First-principles data

| Formula | Symmetry | System | Theory | Remark | V/N [Å³ per atom] | measured |
|---|---|---|---|---|---|---|
| W2Pt4Ni3 | C2/m | uniaxial [100] strain of +1.2% | r²SCAN | - | 13.7 | - |
| Rb2MgIBr3 | Immm | at 1.5 GPa | r²SCAN | - | 35.0 | - |
| Fe5Pt4Ni4 | I4/m | at 2 GPa | PBEsol | - | 12.3 | - |
| CaCoS2O8 | C2/m | - | r²SCAN | - | 12.3 | - |
| NbMoCr2N2 | P4mm | -1.5% isotropic strain within the (001) plane | PBEsol | - | 10.4 | - |
| LaPdPb2 | Cmcm | - | PET-OMAD-S (machine-learned potential) | - | 26.8 | - |
| Au5Li | P-62m | - | PBEsol | - | 16.4 | - |
| YScGaN3 | Imm2 | at 7.5 GPa | r²SCAN | - | 11.6 | - |
| MnS6F2 | C2/m | -3.6% biaxial strain in the (010) plane | rev-vdW-DF2 | - | 17.8 | - |
| NaSnF2I | P21/m | - | PET-MAD-S 1.6 (machine-learned potential) | - | 23.2 | - |
| tetragonal Nb5Ge3 | - | - | HSE06 | - | 16.6 | - |
| LiAgAlInS4 | I-4 | - | HSE06 | - | 22.1 | - |
| Nb4W | I4/m | - | r²SCAN+SOC | - | 17.5 | - |
| RaSrCaFeSe6 | F-43m | - | r²SCAN | - | 27.8 | - |
| VFeAs2 | Pmc21 | magnetic configuration: parallel | PBEsol | - | 13.9 | - |
| CsRbIrCl4Br2 | I-4m2 | +3.6% biaxial strain in the (001) plane | GAM | - | 32.4 | - |
| In4AlN4Sb | Imm2 | - | SevenNet-l3i5 (machine-learned potential) | - | 17.7 | - |
| ZrMoCN | R3m | at 12 GPa | PET-MAD-S 1.6 (machine-learned potential) | - | 10.9 | - |
| InGa2Al3P6 | P3m1 | - | rSCAN | - | 21.3 | - |
| Cu2InO4 | I41/a | - | MACE-MPA-0 (machine-learned potential) | - | 10.8 | - |
| pyrite-type plumbic oxide | - | +0.5% isotropic strain within the (001) plane | r²SCAN | - | 13.0 | unstrained PbO2 (P42/mnm): volume 13.88 Å³/atom (diffraction) |
| Sc4As2SbSe | P2/m | +1.2% isotropic strain within the (001) plane | PBEsol | - | 21.2 | - |
| TiFe4In | F-43m | - | r²SCAN | doubtful | 13.8 | - |
| Nb8Rh | I4/mmm | - | r²SCAN+D3(BJ) | - | 17.2 | - |
| Lu2Nb2O7 | Fd-3m | - | r²SCAN | - | 12.0 | - |
| La3Mg4Lu | P4/mmm | - | PBEsol | - | 28.5 | - |
| Nb5V2 | R-3m | - | LDA | - | 15.9 | - |
| Li2Tl2SiS6 | Cc | - | SevenNet-0 (machine-learned potential) | - | 23.7 | - |
| SrCuTeO6 | P-31c | +1.6% isotropic strain within the (0001) plane | PET-OMat-S (machine-learned potential) | - | 14.3 | - |
| Cd4Be3S6Se | R3m | - | r²SCAN | - | 20.9 | - |
| Ti3V2N4 | C2/m | - | PBEsol | - | 9.8 | - |
| hexagonal close-packed argon | - | - | LDA | - | 30.0 | - |